delafossite CuYO<sub>2</sub> (R-3m) (+2% uniaxial strain along [11-20]) was studied in LDA, where its mean atomic volume equals 14.8 Å³ per atom.

Within HISS+SOC, InAu<sub>6</sub> (P4/mmm) (on the lattice of Au6Ag) is found to have a D(E) averaged from about 0.2 eV below to about 0.2 eV above E<sub>F</sub> of 0.253 states/eV per atom.

manganese aluminum germanide (Pnma) (on the lattice of MnAlSi) was studied in PET-OMat-S (machine-learned potential) (remark: without LO-TO splitting), where its highest Γ-point phonon frequency equals 478 1/cm.

MnPt (P4/mmm) (+1.5% biaxial strain in the (110) plane) was studied in LDA (VWN), where its calculated band gap E<sub>g</sub> equals 0.00 eV. When unstrained MnPt (P4/mmm) is measured, the band gap is 0 eV (metallic, no gap).